Calculated properties

rev-vdW-DF2 predicts that V_{Hf}^{0} in HfTiSe4 in P-3m1 (vs. pure elements, 24 atoms/cell) has a formation energy of 6.58 eV.
DFT-PBEsol gives a (010) slab of CoNiGeSi in Pmc21 (slab thickness = 11.6 Å) an avg. NN distance rNN of 2.264 Å, a distance between the top and bottom atomic planes of the slab of 10.34 Å and a shortest interatomic distance of 2.218 Å.
DFT-r2SCAN gives V_{Ga}^{0} (site 2 of 3) in GaAlAs2 in Cm (periodic cell with 36 atoms) an average outward relaxation of the first-neighbor shell around the defect of -0.114 Å and a largest atomic shift in the host crystal of 0.138 Å.
DFT-r2SCAN predicts that Sr_{Ca} in tr6-calcium disilicide (site fraction 1/8) has an average DOS within approximately ±0.4 eV of the Fermi level of 0.146 states/eV per atom.
PET-MAD-S 1.6 (machine-learned potential) predicts that a (11-20) slab of γ-molybdenum monocarbide in P-6m2 (slab thickness = 7.3 Å) has a γ_surf of 3.50 J/m^2.
HSE06@PBE predicts that N substituting for Se in Na2ZnSe2 in Ibam (12.5% N) (remark: doubtful) has a computed largest eigenvalue gap in the neighborhood of the Fermi level of 1.612 eV. Experiment gives undoped Na2ZnSe2 (Ibam) a band gap of 2.9 eV (powder, diffuse reflectance).
PET-OMAD-S (machine-learned potential) gives Pb_{B} in BAl3P2As2 in P3m1 (site fraction 1/4) a substitutional energy of -0.19 eV.
DFT-PBEsol predicts that Ti3Sn2Sb2 in C2/m has an average DOS within approximately ±0.2 eV of the Fermi level of 0.855 states/eV per atom.
vdW-DF predicts that Mo2SSe3 in P21/m has a directionally averaged hole effective mass (harmonic mean) of 0.902 m0.
r2SCAN+D3(BJ) predicts that a sheet of tetradymite-type Bi2Te2Se in R-3m (3 layers) has an ionization potential of 5.29 eV.
DFT-PBE predicts that GeSi3O8 in P-4 has a computed largest eigenvalue gap in the neighborhood of the Fermi level of 5.226 eV and a computed E_gap (HOMO-LUMO) of 5.226 eV.
rigid-ion Morse (force field) gives a (110) slab of rutile-type silicon(IV) oxide (slab thickness = 9.0 Å) a γ_surf of 1.99 J/m^2. Measurements on SiO2 (amorphous) find a mean surface energy of 0.26 J/m² (296 K, total surface energy, anhydrous, heat of solution).
DFT-r2SCAN predicts that a (010) slab of Fe3CoPdNi in Cm (slab thickness = 3.6 Å) has a net magnetization of 2.07 Bohr magnetons per atom.
DFT-PBEsol predicts that BaPbGe2O6 in P4/mmm has a volume of 11.7 Å3/atom.
DFT-PBE predicts that InGa3N4 in Pc has a lattice parameter along the a axis of 6.323 Å, a b-axis lattice constant of 5.734 Å, a unit-cell parameter c of 6.298 Å and an angle β between the conventional lattice vectors a and c of 116.7 °.
DFT (LDA) gives Sn2SeS in P4/mmm a Γ-point frequency of the computational cell's topmost phonon branch of 108.8 cm⁻¹.